Computed values

Within DFT (PBEsol), copper monosulfide (P4_2/mmc, No. 131) (under uniaxial strain of +0.8% in the [100] direction) is found to have a volume of 17.5 Å³ per atom. In experiments on unstrained CuS (P63/mmc), the volume is 16.82 Å³/atom (55 K, diffraction). Within PET-MAD-S 1.6 (machine-learned potential), Hf3Zr4C2N5 (I4mm) (-0.8% biaxial strain in the (001) plane) is found to have a volume of 12.0 Å³ per atom. NaZn2BO3F2 (C2) (at 5 GPa) was studied in r2SCAN meta-GGA, where its volume equals 10.6 Å³ per atom. Within DFT (PBE), RuCo2PdSi8 (P4/mmm) is found to have a volume of 14.2 Å³ per atom. Within DFT (PBE), GaNbTaO6 (P4_2nm, No. 102) (at 7.5 gigapascals) is found to have a volume of 11.1 Å³ per atom. GeSiS2Se2 (C2) (C2 order with 67% unlike pairs) was studied in PET-OMAD-S (machine-learned potential), where its volume equals 24.3 Å³ per atom. Within BLYP, WCoAl (P3_112, No. 151) is found to have a volume of 14.1 Å³ per atom. Within SevenNet-l3i5 (machine-learned potential), BaNbO3 (P6_3/mmc, No. 194) is found to have a volume of 15.1 Å³ per atom. Experimentally, BaNbO3 (Pm-3m) has a volume of 13.18 Å³/atom (diffraction). Within DFT-LDA, B1 potassium fluoride is found to have a volume of 17.2 Å³ per atom. Measurements on KF (Fm-3m) find a volume of 19.11 Å³/atom (diffraction). Within PET-MAD-S 1.6 (machine-learned potential), NbMo2 (Fmmm, No. 69) is found to have a volume of 16.4 Å³ per atom. CdZnNbVO7 (P1) was studied in DFT (PBE), where its volume equals 14.6 Å³ per atom. Within PET-OMAD-S (machine-learned potential), In3AsSb2 (Imm2, No. 44) is found to have a volume of 32.3 Å³ per atom. SiTeO4 (Cmmm, No. 65) (at 10 gigapascals) was studied in DFT (PBE), where its volume equals 10.7 Å³ per atom. WReO6 (P4/mmm, No. 123) (at 12 gigapascals) was studied in PET-MAD-S 1.6 (machine-learned potential), where its volume equals 12.8 Å³ per atom. C2Ge3Si7 (Cm, No. 8) was studied in GFN1-xTB (tight binding), where its volume equals 19.1 Å³ per atom. Within PET-OMat-S (machine-learned potential), orthorhombic nickel germanide (ε_biax = -0.8% in the (100) plane) is found to have a volume of 13.6 Å³ per atom. Experimentally, unstrained NiGe (Pnma) has a volume of 13.40 Å³/atom (diffraction). Within r2SCAN meta-GGA, Mg6S4SeTe (P3m1, No. 156) is found to have a volume of 24.9 Å³ per atom. hafnium (Fm-3m, No. 225) was studied in DFT (PBE), where its volume equals 22.5 Å³ per atom. Experimentally, Hf (P63/mmc) has a volume of 22.35 Å³/atom (diffraction). Ga3Al3N4As2 (Pmm2, No. 25) was studied in PET-OMat-S (machine-learned potential), where its volume equals 14.5 Å³ per atom. Within MACE-MPA-0 (machine-learned potential), Al4NAs3 (R3m, No. 160) is found to have a volume of 20.0 Å³ per atom. Bi2FeAlO6 (Fm-3m, No. 225) was studied in PET-OMat-S (machine-learned potential), where its volume equals 11.0 Å³ per atom. WMo2ReSe8 (Pmm2, No. 25) (ε_biax = -2% in the (010) plane) was studied in PBE+D3(BJ), where its volume equals 19.0 Å³ per atom. Within GFN1-xTB (tight binding), Pb4MgSe3Te2 (R3m) is found to have a volume of 26.4 Å³ per atom. Within DFT-LDA, AlBNP (P3m1, No. 156) is found to have a volume of 12.7 Å³ per atom.